Simulation summary

When MnWO4 [P2/c] is calculated with B3LYP, the computed band gap is 3.69 eV.

When green phase BaTm2CuO5 is calculated with HSE06+D3 (remark: 4f levels left out), the computed band gap is 3.81 eV.

We ran optB88-vdW on monoclinic dilithium carbonate and found that its computed band gap is 5.08 eV. In experiments on Li2CO3 (C2/c), the optical gap is 7.5 eV (roughly, between 7.1 and 7.6 eV by the onset's assumed shape, at 295 K, by reflection electron energy loss spectroscopy).

We ran HSEsol on LiMnPO4 [Pnma] and found that its computed band gap is 5.21 eV.

We ran mBJ on CrSb2 [Pnnm] (on the r2SCAN structure) and found that its computed band gap is 0.00 eV. When it is measured, the band gap is 0.14 eV (orthorhombic marcasite, electrical resistivity).

When CsTa3O6(SeO3)2 [#164] (with r2SCAN cell and atomic positions) is calculated with an optimally tuned hybrid with spin-orbit coupling, the computed band gap is 4.85 eV.

When spinel FeCr2S4 [Fd-3m] is calculated with B3LYP, the computed band gap is 2.15 eV.

When Hg3AsS4Br [#186] (with r2SCAN cell and atomic positions) is calculated with DFT-HSE06, the computed band gap is 2.38 eV. In experiments on Hg3AsS4Br (P63mc), the band gap is 2.43 eV (optical absorption).

When Na2In2SiS6 [#9] is calculated with DFT (LDA), the computed band gap is 2.21 eV. Measurements on Na2In2SiS6 (Cc) find a band gap of 3.27 eV (monoclinic).

When Ba2GdInTe5 [#36] is calculated with DFT-HSE06, the computed band gap is 1.40 eV.

When rocksalt silver monobromide (with r2SCAN cell and atomic positions) is calculated with mTASK, the computed band gap is 2.55 eV. In the lab, AgBr (Fm-3m) shows a band gap of 2.5 eV (powder, UV-vis diffuse reflectance).

When PbCu2O2 [#15] (with r2SCAN cell and atomic positions) is calculated with DD-RSH-CAM with spin-orbit coupling, the computed band gap is 1.82 eV. Experimentally, it has a band gap of 1.7 eV (powder, optical measurement).